DFT results

crystal & space group & case & theory & result & measured \\
\hline
NiCo2SnO6 & P-1 & - & r²SCAN+U+rVV10 & volumetric mass density 6.32 g cm⁻³; decomposition energy ΔE_d (compound minus competing phases) 97 meV/atom & - \\
LiBiSe2 (01-12) surface & P3m1 & - & r²SCAN+rVV10 & surface energy σ 0.40 J m-2 & - \\
Y4AgGa3 & C2/m & - & r2SCAN meta-GGA & volumetric mass density 5.77 g cm⁻³; decomposition energy ΔE_d (compound minus competing phases) 21 meV/atom; cohesive energy 4.12 eV atom⁻¹; density of states at the Fermi energy 0.44 per eV per atom & - \\
ScTi2VRu8Ge3As & P4/mmm & double counting: fixed, bands: r2scan, kelvin: 600 & r²SCAN+DMFT at 600 K with a fixed double counting & DMFT magnetic-ion character of the band-edge states (lesser of the two edge values, 0 if there is no gap or a broad band defines it) 0.00 % & - \\
W19MoSi4 & P4/mmm & - & DFT (PBEsol) & volumetric mass density 16.97 g cm⁻³; decomposition energy ΔE_d (compound minus competing phases) 2 meV/atom; density of states at the Fermi energy 0.34 per eV per atom & - \\
CuNiCoFeO4 & P2_1/m & - & r²SCAN+U & volumetric mass density 5.71 g cm⁻³; decomposition energy ΔE_d (compound minus competing phases) 43 meV/atom & - \\
CuFeSc2O5 & P-6m2 & - & r²SCANh & net spin moment 0.00 Bohr magnetons per atom & - \\
CrV3O8 & C2 & - & r²SCAN+U & net spin moment 0.42 Bohr magnetons per atom & - \\
SnSi5 & P2/m & - & r2SCAN meta-GGA & volumetric mass density 3.18 g cm⁻³; cohesive energy 4.38 eV atom⁻¹; density of states at the Fermi energy 0.072 per eV per atom & - \\
FeSiO3 & C2/c & - & r²SCAN+U & volume per atom 11.2 Å³ per atom & FeSiO3 (Pbca): volume = 10.94 Å³/atom (diffraction) \\
FeAl3N4 & P3m1 & - & r2SCAN meta-GGA & net spin moment 0.00 Bohr magnetons per atom & - \\
BaLaCoRuO6 & P2_1 & - & r²SCAN+U & maximum magnetic moment on an individual atom 2.58 Bohr magnetons; J_s 0.00 T; energy by which FM order is favored over the best competing order -17 meV per magnetic atom & - \\
Bi4Ni6O19 & I23 & - & r2SCAN meta-GGA & volumetric mass density 8.00 g cm⁻³; cohesive energy 4.12 eV atom⁻¹; density of states at the Fermi energy 0.364 per eV per atom & - \\
NdYFe2B2 & P4mm & - & r2SCAN meta-GGA & volumetric mass density 6.09 g cm⁻³; density of states at the Fermi energy 0.585 per eV per atom & - \\
MnScZrS4 & Imma & - & r2SCAN meta-GGA & calculated electronic band gap 0.00 eV & - \\
Co2TiIn & Fm-3m & - & r2SCAN meta-GGA & bulk modulus 149 GPa & - \\
ZnSc2CrO6 & P-1 & - & r²SCAN+U & calculated smallest direct gap 0.69 eV & - \\
Mn2CuIn (331) surface & F-43m & - & r2SCAN meta-GGA & surface energy σ 1.27 J m-2 & - \\
Ra2Ba4Au3Sb3 & Amm2 & - & r²SCAN+rVV10 & ΔE_f -0.98 eV atom⁻¹ & - \\
MgB26 & P-4n2 & - & SCAN & calculated smallest direct gap 1.06 eV & - \\
Mo2Sb3P2 & Pmm2 & - & r²SCAN+rVV10 & volumetric mass density 6.95 g cm⁻³; decomposition energy ΔE_d (compound minus competing phases) 49 meV/atom; cohesive energy 4.29 eV atom⁻¹; density of states at the Fermi energy 0.43 per eV per atom & - \\
Pt2InGe & Pmn2_1 & - & r2SCAN meta-GGA & volume per atom 17.8 Å³ per atom & - \\
Cu2GaAlS4 & I-42m & - & r²SCAN, from the elastic constants & polycrystalline longitudinal sound velocity 5.93 km/s; polycrystalline transverse sound velocity 3.11 km/s; θ_D from the elastic constants C_ij 388 K & - \\
orthorhombic Mn2B (011) surface & - & - & r2SCAN meta-GGA & E_vac − E_F 4.08 eV & - \\